According to PET-OMat-S (machine-learned potential), Lu2Ni2Sn (space group P4/mbm) has a B0 of 94 GPa.
According to PET-OMat-S (machine-learned potential), HgZn4STe4 (space group R3m) has a B0 of 43 GPa.
As measured, Ge2SeTe (alloy, R3m) has a bulk modulus of 43 GPa (synchrotron powder XRD in a diamond anvil cell). According to MACE-MPA-0 (machine-learned potential), Ge2SeTe (space group R3m) has a B0 of 30 GPa.
According to SevenNet-l3i5 (machine-learned potential), Ir2CoAl4 (space group R-3m) has a B0 of 176 GPa.